Calculated properties

formula & symmetry & case & expt. & functional & volume [Å³/atom] \\
\hline
tetragonal MgScBi intermetallic & P4/nmm & - & - & LAK & 26.6 \\
BaIrGa2 & Cmmm & - & - & r²SCAN & 23.3 \\
monoclinic manganese osmium silicide (MnOsSi2) & P21 & at 12 GPa & - & PET-OMat-S (machine-learned potential) & 12.0 \\
W4S2Te3Se3 & Pm & - & - & rVV10 & 22.5 \\
monoclinic Cu4LiAl intermetallic & C2/m & uniaxial strain ε = +2% along [001] & - & PET-OMat-S (machine-learned potential) & 12.4 \\
tetragonal FeRh3Al2 intermetallic & P4/mmm & biaxial ε∥ = -0.8%, (001) plane & - & GGA-PBEsol & 13.0 \\
orthorhombic Ag2CoGeSe4 & Pmn21 & parallel spins & - & rev-vdW-DF2 & 24.2 \\
hexagonal AsC2SeZr4 & P-6m2 & - & - & GGA-PBEsol & 16.0 \\
tetragonal Al4As3Sb & I-42m & - & - & HSE & 24.3 \\
orthorhombic potassium manganese nickel fluoride (KMnNiF6) & Imma & - & - & PBE+U & 15.5 \\
tetragonal Cu8Ga4HfMn2Ti & I4/mmm & - & - & r²SCAN & 13.5 \\
rhombohedral gold silicide (Au6Si) & R-3m & - & - & LDA & 16.4 \\
KNaTa2O6 & Amm2 & - & - & MACE-MPA-0 (machine-learned potential) & 12.9 \\
tetragonal zirconium sulfide (Zr5S4) & I4/m & at 10 GPa & - & PET-OMat-S (machine-learned potential) & 18.6 \\
trigonal calcium potassium selenide (CaK2Se2) & P-3m1 & biaxial ε∥ = +1.6%, (10-10) plane & - & GGA-PBEsol & 31.1 \\
B19 WIr & Pmma & +1.2% uniaxial strain along [001] & unstrained WIr (Pmma): volume 14.78 Å³/atom (diffraction) & GGA-PBEsol & 14.8 \\
Li2PbGeS3Se & Cm & - & - & r²SCAN & 21.7 \\
Sc3AlO6 & R3 & - & - & GGA-PBEsol & 10.7 \\
monoclinic titanium molybdenum tin sulfide (TiMoSn2S8) & P2/m & - & - & rev-vdW-DF2 & 20.9 \\
Mo3WTi2C6 & P-3m1 & - & - & r²SCAN & 10.2 \\
tetragonal lead cadmium tin sulfide (Pb2Cd2SnS5) & I4mm & - & - & GGA-PBEsol & 23.1 \\
scheelite SrWO4 & I41/a & -1.2% biaxial strain in the (110) plane & - & GGA-PBEsol & 14.2 \\
trigonal GeSSb4Te6 & P-3m1 & - & - & LDA & 29.2 \\
hexagonal Li3Sb & P63/mmc & biaxial ε∥ = +3.6%, (0001) plane & unstrained Li3Sb (P63/mmc): volume 19.88 Å³/atom (diffraction) & LDA & 19.6 \\